We ran revPBE on FeTi2S2Se2 (C2/m) and found that its Fermi-level density of states is 0.522 states/eV per atom.
When In2PSb (P3m1) (P3m1 order with 12% unlike pairs) is calculated with r²SCAN, the relative energy vs. the P3m1 ordering with 25% heteroatomic pairs is -2.332 meV/atom.
When ScTaPd2Pb2 (R3m) is calculated with GW (G₀W₀@PBEsol), the theoretical E<sub>g</sub> is 0.55 eV.
When cubic CuMn<sub>4</sub>AlSe<sub>8</sub> (F-43m) is calculated with GGA-PBE, the formation energy is -0.49 eV per atom.
When cubic In<sub>3</sub>La (Pm-3m) is calculated with PET-OMAD-S (machine-learned potential), the formation energy is -0.47 eV per atom. As measured, In3La (Pm-3m) has a formation enthalpy of -49.94 kcal/mol (AuCu3 type, 298 K, DTA).
When tetragonal NaZn<sub>2</sub>In<sub>2</sub> (I4/mmm) is calculated with DFT-LDA, the mass density is 6.115 g/cm³, the ⟨d<sub>NN</sub>⟩ is 2.795 Å, the lattice parameter a is 4.030 Å, the unit-cell parameter c is 12.82 Å and the mean distance d<sub>avg</sub> of the 5 nearest atoms from the In site is 2.723 Å.
We ran PBE+D3(BJ) on CdSnO3 (Pca21) (remark: doubtful: the gap is so narrow that the bands may be crossed or inverted) and found that its theoretical smallest valence-to-conduction band gap at the same k-point is 0.091 eV. Experiment gives CdSnO3 (Pnma) a band gap of 3.0 eV (powder).
We ran rev-vdW-DF2 on monoclinic W<sub>2</sub>Mo<sub>2</sub>STe<sub>7</sub> (Pm) and found that its average volume per atom is 24.6 Å^3/atom.
We ran HSE06@PBE on monoclinic Sn<sub>2</sub>WO<sub>5</sub> (C2/m) and found that its theoretical E<sub>g</sub> is 3.00 eV.
When orthorhombic SrSnS<sub>3</sub> (Pnma) is calculated with GGA-PBEsol, the hole conductivity effective mass (directional harmonic mean) is 0.810 m₀.
When monoclinic PdBrCl (Cc) (uniaxial strain ε = -1% along [100]) is calculated with rev-vdW-DF2, the lattice parameter a is 12.24 Å, the unit cell dimension b is 3.865 Å, the unit-cell parameter c is 6.475 Å, the mass density is 4.914 g/cm³, the ⟨d<sub>NN</sub>⟩ is 2.372 Å and the shortest Pd–neighbor distance in the first coordination shell is 2.339 Å.
We ran GGA-PBE on rhombohedral SnGe<sub>4</sub>SeTe<sub>4</sub> (R3m) (uniaxial strain ε = +1.5% along [0001]) and found that its theoretical E<sub>g</sub> is 0.50 eV.